Calculated properties

With r²SCAN, we obtain for the Pd6Pt3Ga(100) surface (No. 11) a γ_surf of 1.71 J m⁻².
With G0W0@r²SCAN, we obtain for GaAs (gallium arsenide) a one-shot GW band gap of 1.57 eV. Experimentally, it has a band gap of 1.43 eV (bulk).
Calculations on PuCuAl (No. 189) with r²SCAN yield a maximum local moment m_max of 4.93 μ_B, a spontaneous magnetization of 0.00 T, an unsigned degree of spin polarisation at EF of 0.00 % and an energy gain of the FM state over the most stable alternative spin configuration of -27 meV per magnetic atom.
Calculations on Cu16Cd7PdO32 (I-4) with r²SCANh yield a V/N of 10.5 Å^3/atom.
With r²SCAN, we obtain for the ScTiB4(11-24) surface (No. 191) a work function of 3.94 eV.
With RPBE, we obtain for the NpFe4Al8(110) surface (No. 139) a H adsorption energy (RPBE) of -0.06 eV, a *OH adsorption energy ΔE from RPBE of -0.73 eV and an E_ads(H) − E_ads(OH) (RPBE) of 0.67 eV.
With r²SCAN+rVV10, we obtain for GdHBrF (No. 166) a K0 of 40 GPa.
With r²SCAN, we obtain for the Hf3ZrN2(10-1) surface (No. 12) a γ_surf of 1.77 J m⁻².
Calculations on LaCrAsO (P4/nmm) with r²SCAN yield a maximum local moment m_max of 3.09 μ_B, a spontaneous magnetization of 0.00 T, an unsigned degree of spin polarisation at EF of 0.00 % and an energy gain of the FM state over the most stable alternative spin configuration of -171 meV per magnetic atom. Experiment gives it an ordered moment of 1.568 μB (for Cr, 295 K, neutron powder diffraction at room temperature).
With r²SCAN with independent particles and HSE06's gap, where absorption reaches 1 per μm, we obtain for Ag7CuCr8Hf8S32 (No. 42) (gap: HSE06, wavelength: 589, thickness: 500) a photon energy at which the absorption coefficient reaches 1 μm⁻¹ of 1.68 eV.
Calculations on Fe3Co4Si (No. 139) with r²SCAN yield a K0 of 209 GPa.
With r²SCAN, we obtain for Sc2W3Si4 (No. 62) an elongation of the crystal's equilibrium form of 1.04, a flatness of the equilibrium crystal shape of 1.004, a proportion of the equilibrium particle surface occupied by the dominant facet type of 20 %, a mean surface energy of the equilibrium morphology of 2.10 J m⁻², a formation energy E_f of 5 nm NPs of -0.345 eV per atom and a sphericity of the equilibrium crystal shape of 0.95.
With HSE, we obtain for MgNi4O8 (No. 166) a theoretical direct band gap of 1.88 eV.
Calculations on CePt2Au3 (P6/mmm) with r²SCAN yield a mass density of 15.65 g/cm3, an E_compound − E_competing phases of 86 meV per atom, an atomisation energy per atom of 4.85 eV per atom and a density of states at the Fermi level of 0.23 per eV per atom.
Calculations on SbAsS3 (Pnma) with HSE yield a theoretical electronic band gap of 1.28 eV. Experiment gives SbAsS3 (amorphous) an optical gap of 1.87 eV (film, 298 K, indirect allowed Tauc fit, after 532 nm laser illumination, optical transmission).
Calculations on Cu2MgSiTe4 (I-42m) with DD-RSH-CAM with spin-orbit coupling yield a theoretical electronic band gap of 1.59 eV.
Calculations on SmBiTe3 (No. 160) with r²SCAN+rVV10 yield a mass density of 6.99 g/cm3 and an E_compound − E_competing phases of 41 meV per atom.
Calculations on TaBe (No. 63) with GGA-PBEsol yield a V/N of 12.8 Å^3/atom.
Calculations on PbSnSe2 (R-3m) with r²SCAN+rVV10 yield an elastic shear modulus of 32 GPa and a Young's modulus of elasticity of 80 GPa.
Calculations on Cu2MnSiTe4 (No. 121) with r²SCAN+rVV10 yield a V/N of 26.8 Å^3/atom.
Calculations on the U2Al(310) surface (No. 12) with r²SCAN yield a γ_surf of 1.53 J m⁻².
Calculations on the (100) surface of Sm (Im-3m) with r²SCAN yield a γ_surf of 0.77 J m⁻².
With r²SCAN, we obtain for BaSrGaTaO6 (No. 216) an elastic shear modulus of 99 GPa and a Young's modulus of elasticity of 250 GPa.
Calculations on Sc4C2As (No. 166) with r²SCAN yield a K0 of 87 GPa.